First-principles data

[rev-vdW-DF2] GaB5N3P3 (P3m1, trigonal): atomic volume = 9.9 Å³ per atom
[GGA-PBE] L12 Fe3Pt (Pm-3m), -1% uniaxial strain along [001]: density of states N(E) averaged over approximately EF ± 0.2 eV = 1.128 states/eV per atom, spin polarisation near the Fermi level = -38.18 %, maximum site-projected spin moment = 2.599 μ_B; vs expt.: unstrained Fe3Pt (Pm-3m): ordered moment 2.7 μB (for Fe)
[PBE+D3(BJ)] In2GaP2As (Cm, monoclinic) (remark: doubtful: it includes the strain energy of another functional's geometry): formation energy from the elements = -0.21 eV atom⁻¹
[MEAM (force field)] Co4NiAl5 (P4/m, tetragonal): atomic volume = 11.8 Å³ per atom